Calculated properties

With r2SCAN, we obtain for double perovskite Sr₂YRuO₆ a pressure coefficient of the band gap dE_g/dP of -5.0 meV/GPa, a computed bandgap volume deformation potential α_V of 0.75 eV, a computed derivative of the smallest direct gap with respect to ln V of 0.62 eV, a fractional change in magnetic moment per fractional change in volume of 0.11 and an incompressibility K of 150 GPa. Calculations on MgSe (P4₂/mnm) with r²SCAN+rVV10 yield a pressure coefficient of the band gap dE_g/dP of 75.5 meV/GPa, a computed bandgap volume deformation potential α_V of -3.34 eV, a computed derivative of the smallest direct gap with respect to ln V of -3.34 eV and an incompressibility K of 44.3 GPa. Experiment gives MgSe (Fm-3m) a bulk modulus of 62.8 GPa (powder, energy-dispersive X-ray diffraction under pressure). Calculations on In3PTe3 (Pmn21) with r²SCAN+rVV10 yield a pressure coefficient of the band gap dE_g/dP of 64.3 meV/GPa, a computed bandgap volume deformation potential α_V of -2.21 eV, a computed derivative of the smallest direct gap with respect to ln V of -2.21 eV and an incompressibility K of 34.4 GPa. With r²SCAN+rVV10, we obtain for C₇H₅O₂I (P2₁) a pressure coefficient of the band gap dE_g/dP of -157 meV/GPa, a computed bandgap volume deformation potential α_V of 2.01 eV, a computed derivative of the smallest direct gap with respect to ln V of 1.85 eV and an incompressibility K of 12.8 GPa.